{"formula": "PbSiGe2", "sg": "P-4m2", "xc": "DFT-PBEsol", "lowest optical phonon at the zone centre (negative if imaginary) [cm⁻¹]": 48.45}
{"formula": "InF3", "sg": "Pm-3m", "xc": "vdW-DF-C09", "energy relative to the R-3c structure [meV/atom]": 83.18}
{"formula": "SnZrO4", "sg": "C2", "case": "at the lattice parameters of GeSnO4", "xc": "DFT-PBEsol", "computed smallest direct gap [eV]": 2.738}
{"formula": "V2CO", "sg": "P-6m2", "xc": "SevenNet-0 (machine-learned potential)", "lowest optical phonon at the zone centre (negative if imaginary) [cm⁻¹]": -240.1}
{"formula": "cubic TiBaO3", "xc": "DFT-PBE", "lattice constant a [Å]": 4.017, "density [g/cm³]": 5.973, "mean distance to the nearest neighbour [Å]": 2.175, "shortest distance from O to its first shell of neighbours [Å]": 2.009, "longest distance from O to its first shell of neighbours [Å]": 2.009, "experimental value": "a = 4.082 Å (diffraction), density = 6 g/cm³ (cubic perovskite, approximate)"}
{"formula": "GaN", "sg": "P6_3/mmc", "case": "at the lattice parameters of AlN", "xc": "DFT-PBE", "mean electronic relative permittivity": 5.948, "long-wavelength refractive index (mean over directions)": 2.439, "birefringence (extraordinary less ordinary index)": 0.117, "experimental value": "unstrained GaN (wurtzite, P63mc): electronic permittivity = 5.2 (averaged over three Cartesian directions), refractive index = 2.33 (visible range)"}
{"formula": "Al2CaS4", "sg": "Fd-3m", "xc": "vdW-DF-cx", "volume [Å³/atom]": 21.2}
{"formula": "InRh3Fe2", "sg": "P-3m1", "case": "-0.5% (11-20) biaxial strain", "xc": "DFT-PBEsol", "magnetic moment [μB/atom]": 1.40}
{"formula": "AsP3", "sg": "Cm", "xc": "HSE03", "remark": "doubtful: the step to a band edge, which was taken from another method's bands, may not hold here", "computed smallest direct gap [eV]": 0.454}
{"formula": "MoW", "sg": "Cmmm", "case": "+1.6% (100) biaxial strain", "xc": "EAM (force field)", "lowest optical phonon at the zone centre (negative if imaginary) [cm⁻¹]": 145.3}
{"formula": "CaGe3Se2S2", "sg": "P4/mmm", "xc": "DFT-PBEsol", "formation energy [eV/atom]": -0.68}
{"formula": "BiSbSeTe2", "sg": "Pm", "case": "+1.5% shear deformation between [010] and [100]", "xc": "PBE+D3(BJ)", "mean distance to the nearest neighbour [Å]": 2.959, "shortest distance from Te to its first shell of neighbours [Å]": 2.961, "longest distance from Te to its first shell of neighbours [Å]": 3.150}
{"formula": "Ag5AuSn2", "sg": "Amm2", "xc": "DFT (LDA)", "computed band gap [eV]": 0.00}
{"formula": "InTe-II", "xc": "DFT-PBE", "volume [Å³/atom]": 31.0, "experimental value": "volume = 29.22 Å³/atom (diffraction)"}
{"formula": "α-NiS", "sg": "P6_3/mmc", "case": "+2% [1-100] uniaxial strain, lateral dimensions fixed", "xc": "DFT-PBEsol", "mean distance to the nearest neighbour [Å]": 2.348, "shortest distance from S to its first shell of neighbours [Å]": 2.348, "longest distance from S to its first shell of neighbours [Å]": 2.374}
{"formula": "NaCl-type LiBr", "xc": "RPBE", "Poisson's ratio (Hill average)": 0.264, "longitudinal speed of sound in a polycrystal [km/s]": 3.491, "transverse speed of sound in a polycrystal [km/s]": 1.978, "elastic Debye temperature [K]": 233.2, "experimental value": "Poisson's ratio = 0.256 (298 K, isotropic value quoted from compiled elastic data), longitudinal speed of sound = 3.624 km/s (rock salt, 295 K, Hill average of single-crystal elastic constants, ultrasonic pulse), transverse speed of sound = 2.083 km/s (rock salt, 295 K, Hill average of single-crystal elastic constants, ultrasonic pulse), Debye temperature = 245 K"}
{"formula": "Hg2Cd2SeSTe2", "sg": "Pmm2", "xc": "Stillinger-Weber (force field)", "bulk modulus [GPa]": 49}
{"formula": "Ga3InO6", "sg": "Cm", "xc": "HSE06@PBE", "computed smallest direct gap [eV]": 3.488, "experimental value": "In0.5Ga1.5O3 (alloy, monoclinic beta-Ga2O3 type (dominant), C2/m): band gap = 4.55 eV (film)"}
{"formula": "Pb2TiSnO6", "sg": "P4/mmm", "xc": "DFT-PBEsol", "computed band gap [eV]": 1.79}
{"formula": "TiSnZr2O8", "sg": "I-42m", "xc": "MACE-MPA-0 (machine-learned potential)", "volume [Å³/atom]": 11.4}
{"formula": "Al2FeLa3O9", "sg": "P4/mmm", "xc": "MACE-MPA-0 (machine-learned potential)", "shear modulus (Hill average) [GPa]": 110.7, "Young's modulus (Hill average) [GPa]": 277.3, "elastic constant C11 [GPa]": 318.9, "elastic constant C12 [GPa]": 120.2, "elastic constant C13 [GPa]": 122.4, "elastic constant C33 [GPa]": 311.2}
{"formula": "Mg2SSe", "sg": "P3m1", "case": "uniaxial [0001] strain of +1%", "xc": "DFT-PBEsol", "energy relative to the unstrained cell [meV/atom]": 0.363, "uniaxial stress, positive in tension [GPa]": 0.502}
{"formula": "VLi3O4", "sg": "Pmn2_1", "case": "+1.5% (001) biaxial strain", "xc": "DFT-PBEsol", "energy relative to the unstrained cell [meV/atom]": 1.518, "mean in-plane stress, positive in tension [GPa]": 1.778}
{"formula": "Ge2ZrSnO6", "sg": "R3m", "xc": "DFT (LDA)", "electron effective mass [m_e]": 0.70}
{"formula": "ZnPbTe2", "sg": "R-3m", "xc": "PET-MAD-S 1.6 (machine-learned potential)", "volume [Å³/atom]": 28.8}
{"formula": "NbW2Mo", "sg": "C2/m", "case": "C2/m order with 44% unlike pairs", "xc": "PET-OMAD-S (machine-learned potential)", "formation energy [eV/atom]": -0.04}
{"formula": "NbTa2TiN4", "sg": "P2/m", "xc": "DFT (LDA)", "remark": "doubtful: it includes the strain energy of another functional's geometry", "formation energy [eV/atom]": -1.57}
{"formula": "Ti3Al3C5", "sg": "P63/mmc", "case": "-1% biaxial strain in the (0001) plane", "xc": "DFT-r2SCAN", "computed band gap [eV]": 0.00}
{"formula": "In3PAs2", "sg": "P3m1", "case": "-1.5% (0001) biaxial strain", "xc": "RPBE", "volume [Å³/atom]": 29.2}
{"formula": "ZnSiAs2", "sg": "P4/mmm", "xc": "PBE+SOC", "remark": "doubtful", "mean Fermi velocity [10⁵ m/s]": 9.734}
{"formula": "Hf2BiKO6", "sg": "P4/mmm", "xc": "DFT-PBEsol", "volume [Å³/atom]": 13.6}
{"formula": "Y4LaN5", "sg": "R-3m", "case": "+2% (0001) biaxial strain", "xc": "DFT-HSE06", "computed band gap [eV]": 0.97}